DFT results

At the PBE level, ruthenium cobalt silicide (RuCo3Si8) (C2/m, No. 12) (at 4.5 GPa) shows a volume of 13.1 Å³ per atom. At the PET-MAD-S 1.6 (machine-learned potential) level, ordered Hf0.5Zr0.5C (R-3m, No. 166) (+2% biaxial strain in the (0001) plane) shows a volume of 13.2 Å³ per atom. At the EAM (force field) level, L12 AuPd3 (Pm-3m, No. 221) shows a volume of 15.3 Å³ per atom. At the rSCAN level, In2GaAs3 (I-4m2) (+2.4% biaxial strain in the (001) plane) shows a volume of 27.1 Å³ per atom. According to PET-OMat-S (machine-learned potential), RuNiTi2 (P4/mmm) has a volume of 14.1 Å³ per atom. According to rigid-ion Morse (force field), strontium aluminum tin oxide (SrAl2SnO6) (Imm2, No. 44) has a volume of 10.5 Å³ per atom. At the MACE-MPA-0 (machine-learned potential) level, CsCl-type TiCo shows a volume of 13.3 Å³ per atom. At the PET-OMat-S (machine-learned potential) level, PdCoSi4 (R-3m) (at 1.5 GPa) shows a volume of 14.3 Å³ per atom. According to PET-MAD-S 1.6 (machine-learned potential), hcp Cd (P6_3/mmc, No. 194) has a volume of 22.3 Å³ per atom. When it is measured, the volume is 21.59 Å³/atom (diffraction). At the r2SCAN level, hafnium tungsten silicide (HfWSi4) (Amm2, No. 38) shows a volume of 15.0 Å³ per atom. According to SevenNet-l3i5 (machine-learned potential), cobalt nickel silicide (Co2Ni3Si10) (R-3m, No. 166) (+0.8% biaxial strain in the (0001) plane) has a volume of 13.2 Å³ per atom. According to r2SCAN, ordered Ge0.6Si0.4 (R-3m, No. 166) (+1.2% biaxial strain in the (0001) plane) has a volume of 22.1 Å³ per atom. According to r2SCAN, hafnium cobalt nickel germanide (HfCo5NiGe6) (Cmm2, No. 35) (at 10 GPa) has a volume of 12.3 Å³ per atom. According to r2SCAN, Sr2HfSnO6 (Fm-3m) (at 3 GPa) has a volume of 13.4 Å³ per atom. At the PBE level, β-Si3N4 (P6_3/m, No. 176) (+4.5% uniaxial strain along [11-20]) shows a volume of 10.8 Å³ per atom. When unstrained Si3N4 (P63/m) is measured, the volume is 10.40 Å³/atom (295 K, diffraction). At the GFN1-xTB (tight binding) level, InGaN2 (P3m1) (+1% biaxial strain in the (0001) plane) shows a volume of 15.2 Å³ per atom.